Simulation summary

Compound	Space group	System	Theory	Remark	Result	lab value
B2 NiAl	-	-	MVS	-	electronic DOS in a window of about ±0.2 eV centered on the Fermi energy 0.407 states/eV per atom; ⟨v_F⟩ 7.056 10⁵ m/s	-
CaHfIrAl	F-43m, No. 216	-	DFT (PBEsol)	-	wavenumber of the lowest-lying optical phonon at the Brillouin zone centre (negative if imaginary) 128.0 cm-1	-
SrMgCu2Zn2	P-3m1, No. 164	-	hybrid DFT (HSE06)	-	volume per atom 20.3 Å3/atom	-
ScRhZn4	F-43m, No. 216	uniaxial [001] strain of +1.2%	DFT (r2SCAN)	-	theoretical E_g (direct) 0.649 eV	-
HfTiO4	I-4m2, No. 119	-	MACE-MPA-0 (machine-learned potential)	-	ΔE_f -3.46 eV per atom	HfTiO4 (orthorhombic alpha-PbO2 type, disordered, Pbcn): formation enthalpy = -2034 kJ/mol, or -3.513 eV/atom (powder, 298 K, oxide-melt solution calorimetry with tabulated oxide enthalpies)
Sc2AsSe	P63/mmc	-	SCAN	doubtful: it includes the strain energy of another functional's geometry	ΔE_f -1.73 eV per atom	-
Ti3Ta3C4Si2	P3m1, No. 156	-	PET-OMAD-S (machine-learned potential)	-	VRH shear modulus G 121.1 GPa; polycrystalline Young's modulus (Hill) 303.4 GPa; elastic stiffness constant C11 327.7 GPa; elastic stiffness constant C12 115.4 GPa; elastic stiffness constant C13 156.9 GPa; elastic stiffness constant C33 330.0 GPa	-
Hf3TiCN3	Pm-3m	-	DFT (PBEsol)	without LO-TO splitting	ω_max(Γ) 617 cm-1	-